{"formula": "monoclinic HfO2(0 1 0) surface", "sg": "P2_1/c", "case": "5.2 Å thick", "expt.": "bulk HfO2 (monoclinic, P21/c): smallest direct gap 5.61 eV (powder, 300 K, diffuse reflectance)", "xc": "PBEsol", "remark": "doubtful: the cell's symmetry or starting geometry may have kept it from a lower structure", "calculated minimum vertical band gap [eV]": 2.047}
{"formula": "Sn2Si4C3Ge3", "sg": "Cm", "xc": "r2SCAN", "electronic DOS in a window of about ±0.4 eV centered on the Fermi energy [states/eV per atom]": 0.183}
{"formula": "Si2CGe", "sg": "P3m1", "case": "point defect Ge_Si^{×} (site 5 of 6), 36-atom host supercell", "xc": "PBE", "mean outward NN displacement Δr around the defect [angstrom]": 0.368, "maximum change in position of a host atom [angstrom]": 0.371}
{"formula": "Ga4AsSb3", "sg": "Cm", "xc": "r2SCAN", "minimum interatomic distance [angstrom]": 2.467}
{"formula": "In3P2As", "sg": "I4/mmm", "case": "point defect Al_In (next to 1 As and 5 P), 1/15 substitution", "xc": "PBEsol", "electronic DOS in a window of about ±0.4 eV centered on the Fermi energy [states/eV per atom]": 0.462}
{"formula": "NbW", "sg": "Cmmm", "case": "(100) surface, 6.4 Å film", "xc": "PBEsol", "mean nearest-neighbour distance [angstrom]": 2.644, "slab thickness between the outermost nuclei [angstrom]": 4.763, "minimum interatomic distance [angstrom]": 2.608}
{"formula": "Si(1 1 1) surface", "case": "12.6 Å thick hydrogen-passivated film", "expt.": "bulk Si (Fd-3m): band gap 1.11 eV (indirect)", "xc": "GLLB-SC", "calculated electronic band gap [eV]": 1.66}
{"formula": "ordered Si0.75Ge0.25C", "sg": "P-43m", "xc": "LDA", "calculated electronic band gap [eV]": 1.74}
{"formula": "ordered Sn0.5Ge0.25Si0.25O2", "sg": "Cmm2", "case": "point defect V_O^{×} (site 4 of 4), 24-atom simulation cell, with respect to the elemental phases", "xc": "SevenNet-l3i5 (machine-learned potential)", "ΔEf [eV]": 3.80}
{"formula": "CoAgCu(1 1 0) surface", "sg": "I4mm", "case": "3.7 Å thick", "xc": "PW91", "remark": "doubtful: it includes the strain energy of another functional's geometry", "surface energy γ [J m⁻²]": 1.40}
{"formula": "BN", "sg": "P-6m2", "case": "isolated sheet, 1L", "xc": "r2SCAN", "ionisation energy [eV]": 6.07}
{"formula": "ZrGe2Si3O12", "sg": "P1", "xc": "r2SCAN", "atomic volume [Å³ per atom]": 14.0}